DFT results

According to PET-OMAD-S (machine-learned potential), trigonal Ti3Mo2Si3C8 (#156) (remark: without LO-TO splitting) has a highest Γ-point phonon frequency of 786 cm⁻¹.
At the PBEsol level, fluorite-type CoSi2 (Fm-3m) (+2.25% shear strain between [110] and [001]) (remark: without LO-TO splitting) shows a highest Γ-point phonon frequency of 350 cm⁻¹.
According to PET-MAD-S 1.6 (machine-learned potential), WIr3O8 (R-3) (remark: without LO-TO splitting) has a highest Γ-point phonon frequency of 691 cm⁻¹.
At the PBEsol level, tetragonal W8Hg (#139) (ε = +3.6% along [001], all other strain components zero) (remark: without LO-TO splitting) shows a highest Γ-point phonon frequency of 203 cm⁻¹.
According to r2SCAN, AuCuGa2O4 (P-6m2) (at 4 GPa) (remark: without LO-TO splitting) has a highest Γ-point phonon frequency of 764 cm⁻¹.
According to r2SCAN, monoclinic Ca2SnGeSe4 (#10) (-2.25% (001) biaxial strain) (remark: without LO-TO splitting) has a highest Γ-point phonon frequency of 228 cm⁻¹.
According to PBEsol, orthorhombic NbRu2Mo3 (#38) (remark: without LO-TO splitting) has a highest Γ-point phonon frequency of 252 cm⁻¹.
According to Stillinger-Weber (force field), rhombohedral Hg4Zn3Se2Te5 (#160) (+2.4% (11-20) biaxial strain) (remark: without LO-TO splitting) has a highest Γ-point phonon frequency of 290 cm⁻¹.
At the PET-OMat-S (machine-learned potential) level, B2 NiMn (ε = +1.6% along [110], all other strain components zero) (remark: without LO-TO splitting) shows a highest Γ-point phonon frequency of 242 cm⁻¹.
At the r2SCAN level, orthorhombic TiRhPtAu (#47) (fixed ZrRhPtAu cell) (remark: without LO-TO splitting) shows a highest Γ-point phonon frequency of 169 cm⁻¹.
According to HSE06, CaAuCuSi2 (I-4m2) (remark: without LO-TO splitting) has a highest Γ-point phonon frequency of 439 cm⁻¹.
At the PBEsol+D3 level, RbMgCl3 (Pm-3m) (+1% biaxial strain in the (110) plane) (remark: without LO-TO splitting) shows a highest Γ-point phonon frequency of 289 cm⁻¹.
At the PBEsol level, rhombohedral BaMgCu2 (#166) (remark: without LO-TO splitting) shows a highest Γ-point phonon frequency of 287 cm⁻¹.
At the r2SCAN level, cubic ScZrRuFe (#216) (-1.5% (001) biaxial strain) (remark: without LO-TO splitting) shows a highest Γ-point phonon frequency of 277 cm⁻¹.
At the PBEsol level, cubic KAg3TiSe4 (#215) (remark: without LO-TO splitting) shows a highest Γ-point phonon frequency of 322 cm⁻¹.
At the HSE06 level, rhombohedral BaNiBr6 (#166) (remark: without LO-TO splitting) shows a highest Γ-point phonon frequency of 284 cm⁻¹.
At the PBEsol level, hexagonal HfAu5 (#189) (remark: without LO-TO splitting) shows a highest Γ-point phonon frequency of 143 cm⁻¹.
According to PBEsol, tetragonal Zn3Se2Te (#119) (remark: without LO-TO splitting) has a highest Γ-point phonon frequency of 218 cm⁻¹.
At the PET-OMAD-S (machine-learned potential) level, trigonal Y2ZnGa3 (#156) (remark: without LO-TO splitting) shows a highest Γ-point phonon frequency of 224 cm⁻¹.
According to rVV10, trigonal Ti3S2Se4 (#156) (-0.5% (0001) biaxial strain) (remark: without LO-TO splitting) has a highest Γ-point phonon frequency of 344 cm⁻¹.
According to PBEsol, tetragonal Ga3B2As5 (#119) (remark: without LO-TO splitting) has a highest Γ-point phonon frequency of 599 cm⁻¹.
According to SevenNet-l3i5+D3(BJ) (machine-learned potential), monoclinic Hf2PtSe3STe2 (#8) (+3% (001) biaxial strain) (remark: without LO-TO splitting) has a highest Γ-point phonon frequency of 297 cm⁻¹.
At the HSE06 level, hexagonal BaCuGa (#187) (fixed BaPdGa cell) (remark: without LO-TO splitting) shows a highest Γ-point phonon frequency of 152 cm⁻¹.
When unstrained Cu2ZnSnSe4 (I-4) is measured, the highest zone-centre phonon is 236 cm⁻¹ (powder, Raman). According to r2SCAN, kesterite Cu2ZnSnSe4 (I-4) (-0.5% biaxial strain in the (100) plane) (remark: without LO-TO splitting) has a highest Γ-point phonon frequency of 226 cm⁻¹.
According to r2SCAN, AgCuF6 (P312) (remark: without LO-TO splitting) has a highest Γ-point phonon frequency of 489 cm⁻¹.
At the PET-OMat-S (machine-learned potential) level, monoclinic Al4N3P (#8) (applied [010]–[100] shear of +0.75%) (remark: without LO-TO splitting) shows a highest Γ-point phonon frequency of 629 cm⁻¹.
According to PBEsol, AlScGe2O7 (C2) (remark: without LO-TO splitting) has a highest Γ-point phonon frequency of 918 cm⁻¹.
According to r2SCAN, trigonal Ir2Zn3 (#164) (remark: without LO-TO splitting) has a highest Γ-point phonon frequency of 263 cm⁻¹.
At the HSE06 level, trigonal Mg5ZnTe6 (#162) (+2% axial strain in the [0001] direction) (remark: without LO-TO splitting) shows a highest Γ-point phonon frequency of 287 cm⁻¹.
At the r2SCAN level, orthorhombic GaAlB2N4 (#38) (remark: without LO-TO splitting) shows a highest Γ-point phonon frequency of 952 cm⁻¹.
According to r2SCAN, tetragonal MgGeAs2 (magnesium germanium diarsenide) (#122) (at a pressure of 2 GPa) (remark: without LO-TO splitting) has a highest Γ-point phonon frequency of 307 cm⁻¹.
At the HSE06+D3(BJ) level, trigonal In3Ga5Se5S3 (#156) (-0.75% (0001) biaxial strain) (remark: without LO-TO splitting) shows a highest Γ-point phonon frequency of 336 cm⁻¹.